Mn2Fe3Ge3 (Cmcm) / r²SCAN / atomic volume 13.3 Å^3/atom
NiP₂ (Pnnm, no. 58) / OFR2 / atomic volume 13.7 Å^3/atom [measured: NiP2 (C2/c): volume 14.59 Å³/atom (diffraction)]